Q: What does GGA-PBE give for O4TiW (No. 65)?
A: The formation enthalpy is -2.42 eV/atom.

Task: estimate the HSE06@PBE result for mercury telluride (No. 154).
Answer: calculated band gap 1.00 eV
In experiments on HgTe (zincblende, F-43m), the band gap is 0.0 eV (298 K, zero-gap, direct).

Task: estimate the PBE+D3(BJ) result for hafnium tetrachloride (No. 13) (+1% [100] uniaxial strain).
Answer: calculated smallest valence-to-conduction band gap at the same k-point 3.981 eV

Q: What does DFT-LDA give for MoSSe (P63mc)?
A: The calculated band gap is 0.63 eV.
In the lab, MoSSe (P3m1) shows an optical gap of 1.78 eV (film, 1 layer, 0 K, photoluminescence of the neutral exciton).

Q: What does DFT-LDA give for FeTe2Zr6 (No. 189)?
A: The atomic volume is 20.0 Å3/atom.

Q: What does GGA-PBEsol give for O4RuTa (No. 14)?
A: The largest on-site spin moment is 0.466 Bohr magnetons.

Task: estimate the GGA-PBEsol result for AsGaIn3PSb2 (No. 25) (-3% [001] uniaxial strain) (remark: without LO-TO splitting).
Answer: maximum zone-center phonon frequency (no LO-TO splitting) 301 1/cm

Q: What does GGA-PBEsol give for hafnium silicate (No. 69) (-0.8% [010] uniaxial strain)?
A: The strain energy per atom is 0.266 meV atom⁻¹ and the uniaxial normal stress (compression negative) is -0.409 GPa.

Task: estimate the WC result for wurtzite aluminum nitride (No. 186) (+2.4% [11-20] uniaxial strain).
Answer: strain energy per atom 5.680 meV atom⁻¹ and uniaxial normal stress (compression negative) 7.098 GPa

Task: estimate the GGA-PBEsol result for indium antimonide-I.
Answer: incompressibility 44 GPa
In experiments on InSb (F-43m), the bulk modulus is 46.6 GPa (293 K).

Task: estimate the MACE-MPA-0+D3(BJ) (machine-learned potential) result for HAlO2 (Cmc21).
Answer: atomic volume 8.0 Å3/atom
Experiment gives it a volume of 8.16 Å³/atom (diffraction).

Q: What does GGA-PBEsol give for InScNP (P3m1)?
A: The hole effective mass (harmonic mean over directions) is 0.309 m_0.

Task: estimate the EAM (force field) result for TaW2 (No. 69) ((001) biaxial strain, ε = -2.4%).
Answer: atomic volume 16.0 Å3/atom

Q: What does GGA-PBEsol give for Fe2NiPt (No. 65)?
A: The atomic volume is 12.3 Å3/atom.

Task: estimate the PBE+D3(BJ) result for BeS2Zn (No. 156) ((0001) biaxial strain, ε = +3%).
Answer: average ε∞ 5.519

Q: What does GGA-PBEsol give for Mg4VN4 (P-43m) (spins alternating (001) planes)?
A: The total magnetic moment per atom is 0.00 μB per atom.

Task: estimate the HSE result for a free-standing 2D crystal of zirconium diselenide (using the PtSe2 cell parameters).
Answer: electron affinity χ 5.06 eV

Task: estimate the PET-MAD-S 1.6 (machine-learned potential) result for AlMo3W2 (No. 6) ((100) biaxial strain, ε∥ = +2%, ε⊥ = 0).
Answer: strain energy per atom 19.63 meV atom⁻¹ and mean in-plane stress (negative in compression) 9.763 GPa

Q: What does GGA-PBEsol give for a sheet of WMoS4?
A: The ionization potential (IP) is 5.70 eV.

Task: estimate the GGA-PBEsol result for Sb2O3 (P42/mcm).
Answer: atomic volume 14.6 Å3/atom
As measured, Sb2O3 (Fd-3m) has a volume of 17.17 Å³/atom (diffraction).

Task: estimate the GGA-PBE result for CuAu-type copper indium diselenide (+2% [001] uniaxial strain).
Answer: atomic volume 25.5 Å3/atom
In the lab, unstrained CuInSe2 (I-42d) shows a volume of 24.29 Å³/atom (diffraction).

Task: estimate the GGA-PBEsol result for InScO3 (C2/m).
Answer: softest optical mode frequency at q = 0 (negative if unstable) 55.11 1/cm

Q: What does PET-MAD-S 1.6 (machine-learned potential) give for C2SiTa (No. 156) (1.5 GPa)?
A: The atomic volume is 12.2 Å3/atom.

Q: What does GGA-PBEsol give for CoPtRuSi6 (No. 164) (P-3m1 site ordering, fraction of unlike pairs = 33%)?
A: The crystallographic density Dx is 6.730 g/cm³, the average nearest-neighbor distance ⟨dNN⟩ is 2.349 angstrom, the lattice parameter a is 3.863 angstrom and the c-axis lattice parameter is 19.99 angstrom.

Q: What does r²SCAN give for a free-standing 2D crystal of ReSe4W?
A: The density of states within about 0.2 eV of the Fermi energy is 0.318 states/eV per atom.

Task: estimate the GGA-PBEsol result for CNTaW (No. 160) (using the TaNbCN cell parameters).
Answer: density of states within about 0.2 eV of the Fermi energy 0.321 states/eV per atom and mean magnitude of the group velocity on the Fermi surface 6.605 10⁵ m/s

Task: estimate the GGA-PBE result for Ca2N2Zn (No. 139) (+1.2% [110] uniaxial strain).
Answer: softest optical mode frequency at q = 0 (negative if unstable) 146.8 1/cm

Q: What does GGA-PBEsol give for nickel monoaluminide (No. 129)?
A: The crystallographic density Dx is 5.782 g/cm³, the average nearest-neighbor distance ⟨dNN⟩ is 2.404 angstrom, the lattice parameter a is 3.079 angstrom, the c-axis lattice parameter is 5.191 angstrom and the mean Al-site bond distance (CN = 12) is 2.662 angstrom.
As measured, NiAl (Pm-3m) has a density of 5.9 g/cm³ (298 K).

Task: estimate the GGA-PBEsol result for wurtzite gallium antimonide (No. 186).
Answer: elastic constant C44 24.43 GPa, Hill-averaged Poisson ratio 0.251, theoretical Vickers hardness (Hv, empirical model) 4.592 GPa, longitudinal sound speed in the polycrystalline material 4.048 km s⁻¹, transverse elastic wave velocity in the polycrystal 2.336 km s⁻¹ and Debye temperature ΘD from the average sound velocity 252.7 K
Experiment gives GaSb (F-43m) a longitudinal speed of sound of 4.3 km/s and a transverse speed of sound of 2.52 km/s. Experiment gives GaSb (sphalerite, F-43m) a Vickers hardness of 4.2 GPa. Experiment gives GaSb (zincblende, F-43m) a Poisson's ratio of 0.31 and a Debye temperature of 266.1 K (from elastic constants, referred to 0 K).

Task: estimate the GGA-PBEsol result for Al4GaInP6 (No. 21) (remark: doubtful).
Answer: electron effective mass 0.36 m_0

Q: What does WC give for hafnium indium carbide MAX phase (No. 194)?
A: The atomic volume is 17.3 Å3/atom.

Q: What does GGA-PBEsol give for periclase (magnesium oxide)?
A: The incompressibility is 161 GPa.
In the lab, it shows a bulk modulus of 162.8 GPa (298 K, isothermal).